DFT results

Al3GaMg2O8 (C2/m, monoclinic), -1.6% biaxial strain in the (100) plane
functional: DFT (PBE)
longest Ga bond length in the first coordination shell: 2.019 Å
perpendicular strain ε⊥ along the (100) normal: 1.438 %

Mg2CaHgO4 (R3m), at 15 GPa
functional: PBE+D3(BJ)
lattice parameter a: 3.087 Å
c: 31.06 Å
calculated density: 6.864 g cm⁻³
average nearest-neighbor distance: 2.161 Å
shortest bond length from O to its first coordination sphere: 2.065 Å
longest O bond length in the first coordination shell: 2.368 Å

O3-NaScO2 (R-3m), +4.5% biaxial strain in the (0001) plane
functional: HSE06 hybrid DFT
remark: doubtful: the step to a band edge, which was taken from another method's bands, may not hold here
computed bandgap energy: 5.76 eV

AlGa2O6Sc (R3, rhombohedral), +1.2% uniaxial strain along [0001]
functional: DFT (PBEsol)
electron effective mass: 0.37 m₀

ordered In0.2Ga0.8P (R3m, rhombohedral), at 1.5 GPa
functional: DFT (PBE)
electron effective mass: 0.09 m₀

hafnium silicon selenide (P4/nmm, tetragonal), +2% biaxial strain in the (001) plane
functional: DFT (PBEsol)
remark: without LO-TO splitting
highest phonon wavenumber at q = 0 (without LO–TO splitting): 333 cm-1

nickelous oxide (P4_2/mmc, tetragonal), +2% uniaxial strain along [100], other dimensions held
functional: DFT (PBEsol)
total energy per atom referenced to zero strain: 3.264 meV atom⁻¹
uniaxial normal stress (compression negative): 5.716 GPa

Al2C4Ta3Ti3 (P-3m1, trigonal)
functional: DFT (PBE)
DOS within ~0.4 eV of EF: 0.324 states/eV per atom

SrZrO3 (Cmcm)
functional: rigid-ion Morse (force field)
volume: 14.1 Å3/atom
experiment: SrZrO3 (Pnma): volume 13.79 Å³/atom (diffraction)

CoTe2Zn (P-3m1, trigonal)
functional: DFT (PBEsol)
lattice parameter a: 4.202 Å
c: 5.135 Å
calculated density: 8.024 g cm⁻³
average nearest-neighbor distance: 2.618 Å
shortest bond length from Te to its first coordination sphere: 2.667 Å
longest Te bond length in the first coordination shell: 2.831 Å

1T-hafnium(IV) selenide, -2% biaxial strain in the (0001) plane
functional: DFT-LDA
remark: without LO-TO splitting
highest phonon wavenumber at q = 0 (without LO–TO splitting): 228 cm-1

AgAl3Cu2 (P2/m, monoclinic), +1.5% shear strain between [100] and [010]
functional: DFT (PBEsol)
computed bandgap energy: 0.00 eV

O6PbSr2Ti (P4/mmm, tetragonal)
functional: RPBE
remark: doubtful: it includes the strain energy of another functional's geometry
formation energy from the elements: -2.15 eV atom⁻¹

ordered Ge0.25Si0.75O2 (C2, monoclinic), at 4 GPa
functional: DFT (PBEsol)
remark: without LO-TO splitting
highest phonon wavenumber at q = 0 (without LO–TO splitting): 1118 cm-1

LaLu2O6Y (Pm, monoclinic)
functional: SevenNet-l3i5 (machine-learned potential)
compression modulus: 134 GPa

NaCl-type indium monophosphide, on the lattice of InAs
functional: DFT (PBEsol)
DOS within ~0.2 eV of EF: 0.611 states/eV per atom
mean carrier speed at the Fermi energy: 6.922 10⁵ m/s

AsIn3Sb2 (P3m1, trigonal)
functional: DFT (PBE)
volume: 34.2 Å3/atom

MoRuTaW (F-43m, cubic), +1% biaxial strain in the (001) plane
functional: AM05
volume: 15.5 Å3/atom

ordered Hf0.5Zr0.5O2 (P-4m2, tetragonal), +4.5% shear strain between [001] and [110]
functional: GW (G₀W₀@PBE)
computed bandgap energy: 5.89 eV

NbO8TiV2 (Cmmm, orthorhombic), -1.2% biaxial strain in the (100) plane
functional: DFT (PBEsol)
DOS within ~0.4 eV of EF: 0.438 states/eV per atom
spin polarization near the Fermi level: 78.97 %
largest single-site spin moment (m_max): 0.985 μB
total energy per atom referenced to zero strain: 5.433 meV atom⁻¹
direction-averaged in-plane stress σip (positive for tension): -7.217 GPa

Cd3CoSe2S2 (Amm2), spins ferromagnetic
functional: RPBE
largest single-site spin moment (m_max): 2.303 μB

Cu3Ir (R-3m, rhombohedral)
functional: SevenNet-0 (machine-learned potential)
remark: without LO-TO splitting
highest phonon wavenumber at q = 0 (without LO–TO splitting): 203 cm-1

tetragonal strontium acetylide, +3% uniaxial strain along [110], other dimensions held
functional: r2SCAN meta-GGA
frequency of the lowest Γ-point optical mode (negative values denote imaginary frequencies): 153.0 cm-1

Na3Ni3MnO8 (R-3m)
functional: PBE+U
formation energy from the elements: -1.47 eV atom⁻¹

BiLaOS2, sheet, -0.8% biaxial strain in its plane
functional: DFT (PBE)
CBM depth below vacuum: 4.31 eV

BiLi6P (P-6m2, hexagonal), +1.5% biaxial strain in the (0001) plane, other dimensions held
functional: DFT (PBEsol)
remark: without LO-TO splitting
highest phonon wavenumber at q = 0 (without LO–TO splitting): 490 cm-1

Be2CdHgTe4 (P3m1, trigonal)
functional: PET-OMat-S (machine-learned potential)
compression modulus: 42 GPa

CrO6TaTl (Ima2, orthorhombic)
functional: r2SCAN meta-GGA
magnetization M: 0.00 Bohr magnetons per atom

NbSSe3W (P3m1, trigonal)
functional: PBE+D3(BJ)
volume: 19.8 Å3/atom

Co2NiRuSi8 (Pmmm, orthorhombic), +3.6% shear strain between [010] and [100]
functional: GFN1-xTB (tight binding)
remark: doubtful: it relaxed to a cell whose proportions differ from the given one's by over 8%
total energy per atom referenced to zero strain: 2.615 meV atom⁻¹
shearing stress: 1.551 GPa

magnesium tin nitride (R3m, rhombohedral), at 3 GPa
functional: PET-MAD-S 1.6 (machine-learned potential)
volume: 13.8 Å3/atom

barium dichloride (Pnma, orthorhombic), -2.25% biaxial strain in the (100) plane, other dimensions held
functional: rSCAN
electron effective mass: 0.63 m₀